Compound & Space group & System & Functional & Remark & Result & expt. \\
\hline
tetragonal La$_{2}$PbSnS$_{6}$ & I4/m & - & DFT-PBE & - & density 5.069 g/cm³; mean distance to the nearest neighbour 2.630 Å; lattice constant a 7.129 Å; lattice constant c 10.26 Å; mean distance from the S site to its first shell of neighbours 2.528 Å & - \\
chalcopyrite AgAlTe$_{2}$ & - & biaxial ε$_{∥}$ = +1.5%, (001) plane & DFT-PBE & without LO-TO splitting & top optical phonon 298 cm-1 & - \\
trigonal Mo$_{4}$SSe$_{7}$ & P3m1 & +1% (0001) biaxial strain, out-of-plane dimension fixed & PBE+D3(BJ) & - & mean distance to the nearest neighbour 2.512 Å; shortest distance from Se to its first shell of neighbours 2.529 Å; longest distance from Se to its first shell of neighbours 2.538 Å & - \\
orthorhombic HfZrO$_{4}$ & Pban & - & DFT-PBEsol & doubtful & static permittivity 58.7 & Hf0.5Zr0.5O2 (alloy, mixed orthorhombic/tetragonal): static permittivity = 36 (298 K, 10 nm ALD film, oxygen-rich (10 s ozone dose), 1 kHz, zero bias, small-signal capacitance) \\
w-AlN & - & - & DFT-PBE & without LO-TO splitting & top optical phonon 707 cm-1 & AlN (F-43m): highest zone-centre phonon = 646 cm⁻¹ (film, infrared spectroscopic ellipsometry) \\
hexagonal LiY$_{6}$Ag & P-6m2 & - & DFT-PBE & - & volume 28.7 Å³/atom & - \\
PbHfO2S & P4/mmm & at 3 GPa & optB86b-vdW & - & hole mass (harmonic mean over directions) 0.289 m_e & - \\
orthorhombic ZrTi$_{3}$Si$_{2}$Ge$_{2}$ & Pmmm & - & DFT-PBEsol & - & energy of formation -0.56 eV/atom & - \\